Calculated properties

Measurements on unstrained SiC (P3m1) find a volume of 10.35 Å³/atom (diffraction). Calculations on 14H-silicon carbide in P3m1 (ε_[1-100] = -1.6%, uniaxial) with DFT (r2SCAN) yield a volume of 10.2 Å³ per atom.

With DFT (r2SCAN), we obtain for YLuSi2O7 in C2 a volume of 12.8 Å³ per atom.

With PBE+D3(BJ), we obtain for VMoSe3S in P3m1 a volume of 18.8 Å³ per atom.

Calculations on Cs2Mn3TiF12 in R-3m with PBE+U yield a volume of 18.3 Å³ per atom.

With PET-OMat-S (machine-learned potential), we obtain for Y2Al5GaN8 in P4/mmm a volume of 10.6 Å³ per atom.

Calculations on NbW2Mo3C6 in P3m1 (+4.5% uniaxial strain along [11-20]) with MACE-MPA-0 (machine-learned potential) yield a volume of 10.7 Å³ per atom.

Calculations on Zr2HfTiO8 in Immm (biaxially strained by +0.8% in the (001) plane) with PET-MAD-S 1.6+D3(BJ) (machine-learned potential) yield a volume of 12.2 Å³ per atom.

With DFT (PBE), we obtain for Hg4SbB3O10 in Cm a volume of 15.5 Å³ per atom.

With Stillinger-Weber (force field), we obtain for Zn4S2SeTe in Pmm2 a volume of 22.8 Å³ per atom.

Experiment gives CsPbCl3 (Pm-3m) a volume of 35.22 Å³/atom (diffraction). Calculations on cubic CsPbCl3 in Pm-3m with MS2 yield a volume of 36.4 Å³ per atom.

With CHGNet 0.3.0 (machine-learned potential), we obtain for PtNiAl3 in P3m1 a volume of 15.1 Å³ per atom.

With DFT (PBEsol), we obtain for Sc2InN3 in I4/mmm a volume of 11.6 Å³ per atom.